Simulation summary

formula  symmetry  system  functional  remark  result  measured
Cu2GeMn2Sb  #25  (100) biaxial strain, ε = +1%  DFT (PBEsol)  -  average DOS within approximately ±0.2 eV of the Fermi level 0.616 states/eV per atom; near-EF spin polarization -3.86 %; maximum atom-resolved spin moment 3.040 Bohr magnetons; strain energy per atom 1.501 meV atom⁻¹; avg. in-plane stress (+ = tension) 1.744 GPa  -
nickel phosphorus triselenide  #146  (0001) biaxial strain, ε = -1.5%  r2SCAN+rVV10  -  strain along the (0001) plane normal 0.817 %  -
Y2Pt2SiTe  R3m  -  PET-OMat-S (machine-learned potential)  -  incompressibility 87 GPa  -
Al6AsN5  #155  at a pressure of 4.5 GPa  rev-vdW-DF2  -  V/N 13 Å³ per atom  -
VNbSe4  P-6m2  -0.8% biaxial strain in the (0001) plane  PBE+D3(BJ)  -  strain along the (0001) plane normal 0.333 %  -
Cu2CdSnO4  C2/m  +1.5% biaxial strain in the (001) plane  DFT (PBE)  -  longest Cu bond length in the first coordination shell 1.892 Å; strain along the (001) plane normal -1.540 %  -
Mg2O6SnTi  #25  -  MACE-MPA-0 (machine-learned potential)  -  enthalpy of formation -2.4 eV/atom  -
ordered PbS0.5Te0.5  #166  (11-20) biaxial strain, ε = -0.5%  optB88-vdW  -  V/N 32 Å³ per atom  -
Hf2N3Zr2  #160  -  MACE-MPA-0 (machine-learned potential)  -  elastic modulus C44 63.45 GPa; Hill-averaged Poisson ratio 0.317; longitudinal acoustic velocity (polycrystalline average) 5.751 km/s; speed of sound (shear waves, polycrystal) 2.980 km/s; Debye temperature from elastic constants 416.0 K  -
lithium bismuthate  #148  -  mBJ  -  harmonic mean of the directional hole effective masses 2.916 m_e  -
Li2TiWO6  P4/m  -  revPBE  -  V/N 11 Å³ per atom  -
rutile niobium dioxide  #136  -  r2SCAN meta-GGA  -  V/N 12 Å³ per atom  NbO2 (I41/a): volume 11.72 Å³/atom (diffraction)
Hg3S2Se  #8  -  Stillinger-Weber (force field)  -  shear modulus (VRH average) 22.23 GPa; Young's modulus (Voigt–Reuss–Hill average) 59.60 GPa; Hill-averaged Poisson ratio 0.341; longitudinal acoustic velocity (polycrystalline average) 3.411 km/s; speed of sound (shear waves, polycrystal) 1.677 km/s; Debye temperature from elastic constants 189.0 K  -
Co12MoNb3  #123  -  DFT-LDA  -  average DOS within approximately ±0.4 eV of the Fermi level 1.040 states/eV per atom  -
ordered Zr0.5Ti0.5C  #123  -  DFT-LDA  -  V/N 11 Å³ per atom  -
CoMnO8W2  #3  -1.5% uniaxial strain parallel to [001]  DFT (PBEsol)  -  a 4.652 Å; lattice parameter b 5.698 Å; unit cell dimension c 4.869 Å; ρ 7.843 g/cm³; mean nearest-neighbour (NN) spacing 1.890 Å; distance from oxygen to the closest atom in its first coordination shell 1.816 Å  -
GaN2Y  #123  -  PET-MAD-S 1.6 (machine-learned potential)  -  enthalpy of formation -0.9 eV/atom  -
Li2MnTa2O7  Cmcm  -  r2SCAN meta-GGA  -  maximum atom-resolved spin moment 4.560 Bohr magnetons  -
InScSe3  R-3c  -  SevenNet-l3i5 (machine-learned potential)  -  V/N 27 Å³ per atom  -
Pt3Sb  #139  -  DFT (PBEsol)  -  V/N 17 Å³ per atom  -
YPdCd  F-43m  -  DFT-LDA  -  V/N 23 Å³ per atom  -
Zn2STe  P3m1  -1.5% biaxial strain in the (11-20) plane  PET-OMat-S (machine-learned potential)  -  V/N 24 Å³ per atom  -
cubic STO  -  (001) biaxial strain, ε = -1.6%  PBE0  -  calculated minimum direct band gap 4.436 eV  unstrained SrTiO3 (cubic perovskite, Pm-3m): smallest direct gap 3.75 eV (Γ-Γ)
AsCrS4  -  2D slab, under an in-plane biaxial strain of +2.25%  DFT (PBE)  not the ground state  valence band maximum below the vacuum level 5.8 eV  -